{"formula": "C13H10N4Se5", "sg": "C2", "xc": "r2SCAN+D3(BJ)", "enthalpy of formation [eV atom⁻¹]": 0.1}
{"formula": "Ir7Pt", "sg": "Fmm2", "case": "-1.5% uniaxial strain along [001]", "xc": "LDA", "density of electronic states g(E) within roughly 0.2 eV on either side of the Fermi level [states/eV per atom]": 1.241}
{"formula": "RuTiZrPb3O9", "sg": "Amm2", "case": "+2.4% biaxial strain parallel to (100), zero out-of-plane strain", "xc": "GGA-PBEsol", "total magnetic moment per atom [μ_B/atom]": 0.1}
{"formula": "ordered AgIn0.5Ga0.5Te2", "sg": "I-42m", "xc": "r²SCAN", "lowest zone-centre optic mode frequency (negative when imaginary) [cm^-1]": 31.44}
{"formula": "Ga3NbTa4", "sg": "I4/mmm", "xc": "r²SCAN", "enthalpy of formation [eV atom⁻¹]": -0.2}
{"formula": "MnIr4CuGa2", "sg": "P4/mmm", "xc": "GAM", "atomic volume [Å3/atom]": 14}
{"formula": "ordered Zr0.5Ti0.5Ir3", "sg": "Fm-3m", "case": "+1.6% axial strain in the [001] direction", "xc": "r²SCAN", "density of electronic states g(E) within roughly 0.2 eV on either side of the Fermi level [states/eV per atom]": 0.699, "energy difference ΔE with respect to the unstrained lattice [meV/atom]": 3.509, "tension-positive uniaxial stress [GPa]": 4.731}
{"formula": "ordered InMo0.5W0.5N3", "sg": "R3", "xc": "r²SCAN", "photon energy at which the absorption coefficient reaches 10 μm⁻¹ [eV]": 2.191, "reflectance at 589 nm [%]": 39.50, "index of refraction n for 589 nm light": 4.369, "index of refraction n for 193 nm light": 2.144, "Im(ñ) at 193 nm": 1.621}
{"formula": "V3Ti2N5", "sg": "P-6m2", "xc": "GGA-PBEsol", "theoretical density [g/cm3]": 6.022, "mean nearest-neighbor separation [angstrom]": 2.058, "length of lattice vector a [angstrom]": 2.770, "lattice parameter c [angstrom]": 13.22, "mean bond length between the Ti site and its 6 nearest neighbours [angstrom]": 2.113}
{"formula": "Pd15Nb2HfSi3", "sg": "Cmmm", "case": "+1.6% axial strain in the [010] direction", "xc": "r²SCAN", "atomic volume [Å3/atom]": 15}
{"formula": "silicon phosphide", "sg": "R3m", "xc": "r2SCAN+D3(BJ)+SOC", "atomic volume [Å3/atom]": 20, "observed": "SiP (Cmc21): volume 20.64 Å³/atom (293 K, diffraction)"}
{"formula": "Pt5Cu3", "sg": "Cmmm", "xc": "r2SCAN+rVV10", "enthalpy of formation [eV atom⁻¹]": -0.1}